Simulation summary

(100) Sr2Ti2Bi2OF2 surface (I4/mmm), 4.1 Å thick | LDA | surface energy: 1.03 J/m²
Y3In3ZrTe8 (R-3m), neutral antisite Te on the Y sublattice, supercell of 30 atoms | r²SCAN | mean outward shift of the defect site's first shell of neighbours: 0.156 Å | largest shift of a host atom: 0.777 Å
InGa6P5As2 (R3m), neutral Ga vacancy (site 1 of 6), 42-atom cell | HSE06 (remark: doubtful: the moment doesn't fit the electron count, so bands are partly filled on this k-mesh) | theoretical widest gap near the Fermi level: 0.453 eV | theoretical gap between filled and empty levels: 0.000 eV | net spin moment of the cell: 2.5 μB | largest spin moment on one atom: 0.378 μB
Cr2NbMoN4 (P3m1), neutral interstitial N, 32-atom host supercell, chemical potentials taken from the elemental phases | PET-OMat-S (machine-learned potential) | formation energy: 2.30 eV
Mg4La2PtAg (Amm2) | r²SCAN | density of states within about 0.2 eV of the Fermi level: 0.512 states/eV per atom
(11-20) LuScO2 surface (R-3m), 6.9 Å thick | r2SCAN+rVV10 | work function: 2.68 eV
ZrAuIn (P63/mmc), neutral In vacancy, 36-atom host supercell, chemical potentials taken from the elemental phases | HSE06 (remark: doubtful: it includes the strain energy of another functional's geometry) | formation energy: 1.18 eV
Mg2Cd4Y3Ag3 (Imm2) | OFR2 | volume: 21.0 Å³ per atom
ScAg2CoF7 (Imma) | GGA-PBEsol (remark: not the ground state) | largest spin moment on one atom: 2.584 μB
Zr2Co3Si5 (C2/c), neutral Co-on-Si antisite (site 2 of 3), 40-atom cell | r²SCAN | density of states within about 0.4 eV of the Fermi level: 0.376 states/eV per atom | spin polarisation near the Fermi level: -4.88 % | net spin moment of the cell: 3.764 μB | largest spin moment on one atom: 1.520 μB
PH4I (P4/nmm), Sn substituting for P, 1 in 8 | LDA (remark: doubtful: it includes the strain energy of another functional's geometry) | substitution energy: 3.09 eV
Al5As4Sb (Cm), neutral Sb vacancy, supercell of 50 atoms | HSE06 | theoretical widest gap near the Fermi level: 0.638 eV | theoretical gap between filled and empty levels: 0.638 eV | net spin moment of the cell: 1 μB | largest spin moment on one atom: 0.065 μB
Ta2WMoO11 (R3m), sheet, 1 layer | TPSS (remark: doubtful) | hole mass (harmonic mean over directions): 1.627 m_e
IrRu3O8 (Immm) | MACE-MPA-0 (machine-learned potential) | shear modulus (Hill average): 78.57 GPa | Young's modulus (Hill average): 212.6 GPa | highest zone-centre vibration of the computed cell: 604.3 cm⁻¹ | energy of mixing from RuO2 and IrO2 in the P42/mnm structure: -4.811 meV/atom | Poisson's ratio (Hill average): 0.353 | longitudinal speed of sound in a polycrystal: 6.636 km/s
(111) RhIn2 surface (Fm-3m), 10.9 Å thick | WC+SOC | density of states within about 0.2 eV of the Fermi level: 0.567 states/eV per atom
Y2PtSi (Amm2) | GGA-PBEsol | formation energy: -1.06 eV per atom
CsFeS2O8 (P-3), N-for-O substitution (2-fold site), 4.17% N-doped | GGA-PBEsol (remark: not the ground state) | net spin moment of the cell: 14 μB | largest spin moment on one atom: 3.941 μB
Mg2Zn8Se2Te3S5 (Pm) | GGA-PBEsol | density: 4.600 g/cm³ | mean distance to the nearest neighbour: 2.400 Å | lattice constant a: 6.951 Å | lattice constant b: 4.035 Å | lattice constant c: 16.53 Å | β of the conventional cell: 97.80 °
Li2CaHfF8 (I-4), neutral F vacancy (next to 1 Li), supercell of 24 atoms | MS1 | net spin moment of the cell: 1 μB
(10-11) dibarium nitride surface (R-3m), 6.7 Å thick | GGA-PBEsol | theoretical band gap: 0.00 eV; vs experimental value: bulk Ba2N (R-3m): band gap 0 eV (metallic, no gap)
Cu2CdSiSe4 (Pmn21), C substituting for Se (site 2 of 3), 1 in 16 | GGA-PBEsol (remark: doubtful) | net spin moment of the cell: 0.133 μB | largest spin moment on one atom: 0.026 μB
FePt2 (I4/mmm), (001) surface, 11.3 Å film | HSE06 | theoretical band gap: 0.00 eV
Nb2Cu3Si (P63/mmc), Cr substituting for Nb, 1 in 12 | GGA-PBEsol | substitution energy: 0.89 eV
Zr5Ti3N8 (P2/m), neutral Ti vacancy (site 3 of 3), supercell of 32 atoms | r²SCAN | density of states within about 0.4 eV of the Fermi level: 0.324 states/eV per atom